Calculated properties

A V_Mn× center (12-fold site) in Mn6SnBi (space group No. 187) (24 atoms per supercell, pure elements as reference) was studied in GGA-PBE, where its formation enthalpy equals 0.5 eV.
Within GGA-PBEsol, fluorite-type CoSi2(110) (5.6 Å thin film) is found to have an average nearest-neighbor distance ⟨dNN⟩ of 2.276 Å, a distance between the top and bottom atomic planes of the slab of 3.769 Å and a shortest interatomic contact of 2.262 Å.
Within GGA-PBEsol, the (001) surface of LaRhO3 (space group Pnma) (5.4 Å film) is found to have an E_surf of 1.3 J/m2.
A sheet of SnPb3O4 (space group No. 107) (1L) was studied in r²SCAN+rVV10 (remark: doubtful), where its electron affinity χ equals 2.4 eV.
Within DFT-LDA, Cd2Zn2S3Se (space group Pmm2) is found to have a unit cell dimension a of 3.912 Å, a lattice constant b of 3.936 Å and a c-axis lattice parameter of 11.29 Å.
Within GGA-PBEsol, the (110) surface of chalcopyrite CuInSe2 (space group I-42d) (8.3 Å film) is found to have a valence band maximum below the vacuum level of 5.1 eV. As measured, CuInSe2 (I-42d) has an ionisation energy of 5.65 eV (single crystal, (011) face, photoelectron spectroscopy).
Within revPBE, a Mg_Au center in Li2AuP (space group No. 194) (25% Mg-doped) is found to have an average DOS within approximately ±0.4 eV of the Fermi level of 0.124 states/eV per atom.
BaPbO3 (space group Imma) was studied in SevenNet-0 (machine-learned potential), where its mean atomic volume equals 17 Å^3/atom. Experimentally, BaPbO3 (Imma) has a volume of 15.44 Å³/atom (diffraction).
Fe(111) (space group No. 225) (15.7 Å thin film) was studied in r2SCAN meta-GGA (remark: doubtful), where its E_vac − EF equals 5.2 eV. Measurements on Fe (Im-3m) find a work function of 4.81 eV ((111) face).
A Cd_In center in InH2F (space group No. 123) (1 in every 8 substituted) was studied in optB88-vdW, where its average DOS within approximately ±0.4 eV of the Fermi level equals 0.068 states/eV per atom.
Within GGA-PBE, a Se_N center (3-fold site) in V2SiN2S2 (space group No. 187) ((0001) biaxial strain ε∥ = -2.4% (ordered-cell indexing), 1 of 8 sublattice sites) is found to have a unit cell dimension a of 2.948 Å, a c-axis lattice parameter of 10.84 Å, an average distance from the dopant site to its 3 nearest neighbors of 2.127 Å and a per-atom volume change ΔV/V0 of 3.618 %.
Within GGA-PBEsol, the (110) surface of zinc-blende TiC (space group F-43m) (11.7 Å film) is found to have an electron affinity χ of 3.4 eV.
A Hf_Y center (7-fold site) in LaY2LuO6 (space group No. 6) (1 in every 6 substituted) was studied in r2SCAN meta-GGA, where its M_tot per cell equals 1 Bohr magnetons and its largest local magnetic moment (spin contribution) equals 0.070 Bohr magnetons.
Within PET-OMAD-S (machine-learned potential), the (010) facet of mohite (Cu2SnS3) (11.4 Å thin film) is found to have an E_surf of 0.4 J/m2.
CoFe(001) (space group No. 67) (7.9 Å thin film) was studied in WC, where its average DOS within approximately ±0.2 eV of the Fermi level equals 1.297 states/eV per atom, its near-EF spin polarization equals -73.78 % and its largest local magnetic moment (spin contribution) equals 2.695 Bohr magnetons.
InCl(100) (space group No. 63) (6.4 Å thin film) was studied in GGA-PBEsol, where its E_surf equals 0.2 J/m2.
Within r2SCAN meta-GGA, a sheet of InGaSSe (remark: doubtful) is found to have a valence band maximum below the vacuum level of 6.1 eV.
CsKNa8Ba2 (space group P3m1) was studied in GGA-PBE (remark: doubtful: it includes the strain energy of another functional's geometry), where its mixing energy relative to KNa4Ba and CsNa4Ba in the P-6m2 structure equals 0.228 meV atom⁻¹.
Within GGA-PBE, the (11-20) surface of ferroelectric LiTaO3 (space group R3c) (7.8 Å film) is found to have a valence band maximum below the vacuum level of 7.0 eV.
A neutral N vacancy (next to 1 Ge and 2 Si) in Ge3Si3N8 (space group R3) (28-atom cell) was studied in r2SCAN meta-GGA, where its average outward movement of the atoms coordinating the defect site equals -0.041 Å and its max. displacement of host atoms equals 0.300 Å.
chalcopyrite ZnSnAs2(110) (4.1 Å thin film) was studied in rSCAN (remark: doubtful: it includes the strain energy of another functional's geometry), where its E_surf equals 0.5 J/m2.
A C_N center (next to 3 Ti) in Ti3Sn3N8 (space group No. 174) (6.25% C-doped) was studied in HSEsol, where its calculated highest occupied to lowest unoccupied eigenvalue gap equals 1.539 eV, its M_tot per cell equals 1 Bohr magnetons and its largest local magnetic moment (spin contribution) equals 0.316 Bohr magnetons.
The (100) surface of Mg2SnO4 (space group Pbam) (5.2 Å film) was studied in r2SCAN meta-GGA, where its calculated electronic band gap equals 2.6 eV.
An As_Te center (site 4 of 6) in Bi3SbTe6 (space group No. 160) (16.7% As-doped) was studied in r²SCAN+D3(BJ), where its unit cell dimension a equals 4.277 Å, its c-axis lattice parameter equals 60.69 Å, its average distance from the dopant site to its 3 nearest neighbors equals 2.845 Å and its per-atom volume change ΔV/V0 equals -6.752 %.